In experiments on Hg3Cs2S4 (Ibam), the volume is 29.19 Å³/atom (293 K, diffraction). SCAN predicts that Hg₃Cs₂S₄ in Ibam has a volume of 29.9 Å³/atom. When Cr5Si3 (I4/mcm) is measured, the volume is 12.18 Å³/atom (diffraction). vdW-DF-cx predicts that W5Si3-type Cr₅Si₃ has a volume of 11.5 Å³/atom. rev-vdW-DF2 gives B2 CoTi a volume of 13.0 Å³/atom. Experimentally, Pb2V2O11Se2 (P-1) has a volume of 14.04 Å³/atom (293 K, diffraction). optB86b-vdW gives Pb₂V₂O₁₁Se₂ in P-1 a volume of 14.0 Å³/atom.